BaBi2PbSr4 (I-4m2) | r²SCAN | E_f: -0.88 eV per atom
RbAgUSe3 (Cmcm) | GGA-PBE | volume per atom: 29.9 A^3/atom [experiment: volume = 28.27 Å³/atom (153 K, diffraction)]
Na2AgPbF8 (P4) | r²SCAN | net spin moment: 0.00 μ_B/atom
α-B3LaO6, spin polarisation off | r2SCAN+rVV10 | E_f: -3.02 eV per atom
F7MnRbZr (Cmcm) | a test of r2SCAN+U's magnetic order (no splitting calculated) | average altermagnetic spin splitting (HSE06): 0.000 eV
Sr2MnAs2 (Ibam) | r2SCAN+rVV10 | largest site-resolved magnetic moment: 3.97 μB | magnetisation μ0M: 0.00 T | energetic preference for ferromagnetism over the lowest-lying alternative ordering: -225 meV per magnetic atom
CrN5SrU2 (Immm) | r²SCAN | mass per unit volume: 9.42 g cm⁻³ | formation energy ΔEcp relative to the most competing phases: -8 meV/atom | cohesion energy: 5.86 eV per atom
LaNiAcO4 (I4mm) | r2SCAN+U | volume per atom: 14.1 A^3/atom
FeKSe2 (P21/c), transition: Néel | r2SCAN fit to orders, Monte Carlo | Néel temperature TN from a fit to the energies of magnetic orderings: 585 K [experiment: FeKSe2 (C2/c): Néel temperature = 310 K (single crystal)]
CoO5PRh (C2/c) | r²SCAN | volume per atom: 11.1 A^3/atom
CrMgN2 (Pna21) | r2SCAN+rVV10 | net spin moment: 0.50 μ_B/atom
Co5Fe12Y2 (R-3m) | r²SCAN | net spin moment: 2.08 μ_B/atom
Cd2Hg5I10Se2 (Amm2) | GGA-PBE | E_f: -0.37 eV per atom
Li2MoO5Si (P4/nmm), spin polarisation off | r²SCAN | volume per atom: 10.4 A^3/atom
NiGa5 (I4/mcm) | r²SCAN | net spin moment: 0.00 μ_B/atom
NSr (C2/m) | r2SCAN+rVV10 | volume per atom: 21.0 A^3/atom
MgAl2H8 (C2/m) | HSE | calculated electronic band gap: 3.52 eV
Al3BNb5 (P63/mcm), temperature: 2400 | PET-MAD | average linear CTE (300–2400 K, MD with a universal MLIP): 9.3 10⁻⁶/K | α_max − α_min among the a, b and c axes (300 K to 2400 K, uMLIP-MD): 2.6 10⁻⁶/K
F4KPd (C2/c) | r2SCAN+rVV10 | largest site-resolved magnetic moment: 0.54 μB | magnetisation μ0M: 0.00 T | energetic preference for ferromagnetism over the lowest-lying alternative ordering: -32 meV per magnetic atom
Ba2BeP2 (Pnma) | r2SCAN+rVV10 | net spin moment: 0.00 μ_B/atom
AcNb2O8Y (C2) | HSE | calculated Eg (direct): 5.40 eV
BiCs2F6Tl (Fm-3m) | an optimally tuned hybrid (PBE-based) | short-range HFX fraction αSR (tuned): 38.5 % | WF spread Ω for the orbital used to tune the hybrid: 0.64 Å²
B2Mo2Ni (Immm) | r²SCAN | net spin moment: 0.00 μ_B/atom
AgCs2I6In (Fm-3m) | r²SCAN | mass per unit volume: 4.92 g cm⁻³ | formation energy ΔEcp relative to the most competing phases: 36 meV/atom | cohesion energy: 2.46 eV per atom